compound & symmetry & theory & remark & magnetic moment [μB per atom] & experimental value \\
\hline
Ag1 Cd1 F16 Mo2 & P-1 & r2SCAN+U & - & 0.0 & - \\
Al3 Eu1 Ir1 & I4mm & r²SCAN & - & 0.0 & - \\
O6 Tl1 U2 & Fm-3m & r²SCAN & the magnetic order is undecided & 0.1 & - \\
La1 O4 Sr1 V1 & I4mm & GGA-PBEsol & - & 0.0 & - \\
Be2 La1 Ru3 & P6/mmm & r²SCAN & - & 0.0 & - \\
Eu1 Pt1 Si3 & I4mm & GGA-PBE & - & 0.0 & saturation moment per atom 1.36 μB (tetragonal BaNiSn3-type, single crystal, in a saturating field, 2 K, magnetization) \\
zirconium disulfide (ZrS2) & P-3m1 & HSE06+D3 & - & 0.0 & - \\
Co2 O5 Sr2 & Amm2 & HSE & - & 0.1 & - \\
TeF4 & P212121 & r2SCAN+rVV10 & - & 0.0 & - \\
Gd1 Mn2 Na3 O6 & P-1 & r2SCAN+U+rVV10 & - & 0.0 & - \\
Cl4 K1 Mn1 & R-3 & r2SCAN+U & - & 0.7 & - \\
Ga1 Mg1 Mn1 & Imma & r²SCAN & - & 0.0 & - \\
C1 N1 Ti2 & I41/amd & r²SCAN & - & 0.0 & - \\
Ge1 Pt1 Th1 & F-43m & r²SCAN & - & 0.0 & - \\
LiCuGe & Cmcm & r²SCAN & - & 0.0 & - \\
α-Na3Hg & - & GGA-PBE & - & 0.0 & - \\
F1 Na1 Ra1 Se1 & P4/nmm & HSE & - & 0.0 & - \\
Fe1 La2 O6 V1 & P21/c & r2SCAN+U & - & 0.3 & - \\
Be1 Mn1 O7 V1 & P21 & GGA-PBE & - & 0.0 & - \\
Ag2 As2 O6 Sn1 & P-3m1 & r²SCAN & - & 0.0 & - \\
NbO-type tungsten mononitride & - & r²SCAN & - & 0.0 & - \\
silver tetrachloroaurate (AgAuCl4) & I4/mcm & GGA-PBE & - & 0.0 & - \\
quaternary Heusler MnCoNiAl & - & r²SCAN & - & 1.2 & MnCoNiAl (alloy, Pm-3m): saturation moment per atom 1.175 μB (5 K, magnetisation isotherm to 50 kOe) \\
Br3 Cl1 Cs2 Pd1 & Cmc21 & r2SCAN+rVV10 & - & 0.0 & - \\
Ca(OH)2·H2O & Pm & r²SCAN & - & 0.0 & - \\
infinite-layer CaCuO2 & - & HSE & - & 0.0 & - \\
Ac2 Mn1 O6 Pd1 & R-3 & r2SCAN+U & - & 0.0 & - \\
Rh2 Sn1 Y1 & Fm-3m & GGA-PBE & - & 0.0 & - \\
ordered Hf0.5Ti0.5O2 & I41/amd & r²SCAN & - & 0.0 & - \\
Cr5 O12 & Fmm2 & r2SCAN+rVV10 & - & 0.0 & - \\
cesium hexabromopalladate(IV) (Cs2PdBr6) & I4/mmm & r2SCAN+rVV10 & - & 0.0 & - \\
Cu5 Lu1 S4 & R3m & HSE & - & 0.0 & - \\